Computed values

Q: What does DFT-r2SCAN give for La2PtO5 in C2/c?
A: The volume is 14 Å³/atom.

Task: estimate the r²SCAN+rVV10 result for CaBiO(PO4) in P21/c.
Answer: mean voltage with Li down to 1.5 V 2.31 V, capacity for Li down to 1.5 V 223 mAh/g, change of volume with Li down to 1.5 V 26 % and share of the capacity that fully reducing Bi could supply 100 %

Q: What does r²SCAN+U give for NaFeGa4O8 in #8?
A: The volume is 11 Å³/atom.

Q: What does DFT-r2SCAN give for PbAlF7 in #74 (remark: the crystal is unstable)?
A: The energy to give off F2 is 1.34 eV per molecule.

Task: estimate the r²SCAN+rVV10 result for AlGeBi in #1.
Answer: volume 25 Å³/atom

Task: estimate the DFT-r2SCAN result for Na2AgSiO4 in C2/c.
Answer: largest atomic moment 0.37 μB, magnetisation 0.00 T and lead of parallel spins over the best other order -58 meV per magnetic atom

Task: estimate the DFT-r2SCAN result for Cu2IrO4 in #10.
Answer: largest atomic moment 0.65 μB, magnetisation 0.13 T, size of the spin polarisation at Fermi level 99 % and lead of parallel spins over the best other order -15 meV per magnetic atom

Task: estimate the DFT-HSE06 result for scandium vanadate (ScVO4) in #13.
Answer: theoretical least direct gap 3.55 eV
As measured, ScVO4 (I41/amd) has an optical gap of 3.49 eV (77 K, lowest band of the luminescence excitation spectrum).

Q: What does PBEsol+DMFT at 600 K with J = 0 eV and a fixed double counting give for CoNi in #164 (j: 0.0, double counting: fixed, bands: pbesol, kelvin: 600)?
A: The magnetic ions' share of the states at the poorer edge of the gap by DMFT, taken as 0 if there is no gap or a wide band sets it is 0.00 %.

Task: estimate the the RPA on the volume (on r²SCAN's orbitals) result for Na2FeO3 in #9.
Answer: volume by the RPA 11.56 Å³ per atom

Task: estimate the r²SCAN+rVV10 result for Bi2FeTe5 in #6.
Answer: density 6.60 g/cm³, energy above competing phases 88 meV/atom and cohesive energy 2.94 eV/atom

Task: estimate the DFT-r2SCAN result for Cs5KAsI3 in #129.
Answer: volume 45 Å³/atom